MACE-MPA-0 (machine-learned potential) gives LiCd2P2 (I4/mmm) an atomic volume of 20.7 Å³ per atom.
PBE predicts that ZnSe (zinc selenide) (-0.75% biaxial strain in the (001) plane) has an atomic volume of 23.3 Å³ per atom. As measured, unstrained ZnSe (F-43m) has a volume of 22.76 Å³/atom (diffraction).
MACE-MPA-0 (machine-learned potential) predicts that HfTaC2 (P-6m2) has an atomic volume of 13.7 Å³ per atom.
PBEsol gives MgGeN2 (magnesium germanium nitride) (P3m1, No. 156) an atomic volume of 12.0 Å³ per atom.